First-principles data

## GaSe(112̄0) [P6₃/mmc], 3.8 Å thick film
PBE results
electronic DOS in a window of about ±0.4 eV centered on the Fermi energy: 0.418 states/eV per atom

## In2GaAlAs2N2 [Pm]
MACE-MPA-0 (machine-learned potential) results
enthalpy of mixing ΔH_mix from the Pm end members In₂GaAlN₄ and In₂GaAlAs₄: 127.5 meV atom⁻¹

## NaAgCo₂O₄ [C2/m]
PBEsol results
computed bandgap energy: 0.39 eV

## WC-type VN [P6̄m2]
WC results
remark: doubtful
electronic DOS in a window of about ±0.2 eV centered on the Fermi energy: 0.145 states/eV per atom

## HfGe2TiO8 [I-4]
HSE06 results
computed bandgap energy: 4.32 eV

## CuAl₅, (001) film, t_film ≈ 13 Å, surface ∥ parent {111}_cubic
r2SCAN results
computed bandgap energy: 0.00 eV

## SnGeCr2Te6, sheet
revTPSS results
remark: doubtful
ionization potential (IP): 4.93 eV

## LiAlS2 [P3m1], neutral Al-on-S antisite (next to 3 Al and 1 Li), 36-atom cell
B3LYP results
computed width of the largest electronic gap close to EF: 1.063 eV
computed occupied-unoccupied gap: 0.919 eV
M_tot per cell: 1 Bohr magnetons
largest on-site spin moment: 0.090 Bohr magnetons

## wurtzite CdSe [P63mc], (10-10) surface, 14.9 Å film
HSE06@PBE results
EA: 4.37 eV
lab value: CdSe (hexagonal, P63mc): electron affinity = 4.95 eV

## SnO₂(0001) [P3₂21], 8.5 Å thick film
SCAN results
remark: doubtful: it includes the strain energy of another functional's geometry
surface energy σ: 0.41 J/m²

## GeSiO₄ [C222₁]
PBE results
remark: doubtful: it includes the strain energy of another functional's geometry
formation energy: -2.09 eV per atom

## Nb6AlGa [Pm-3], neutral Al vacancy, 32-atom cell
r2SCAN results
average outward displacement of the defect's nearest neighbors: 0.015 Å
displacement d_max of the most displaced host atom: 0.023 Å

## ZrHfO₄(010) [Pmmn], 7.1 Å thick film
HSE06@PBE results
computed bandgap energy: 5.46 eV

## SiP [C2/m]
rVV10 results
atomic volume: 20.9 Å3/atom
lab value: SiP (Cmc21): volume = 20.64 Å³/atom (293 K, diffraction)

## rutile MgF2 [P42/mnm], (100) surface, 7.0 Å film
PBEsol+D3 results
surface energy σ: 1.02 J/m²

## ScAlO₃ [R3c]
SevenNet-0 (machine-learned potential) results
K0: 184 GPa
lab value: ScAlO3 (Pnma): bulk modulus = 218 GPa (isothermal equation of state from diffraction to 5.2 GPa)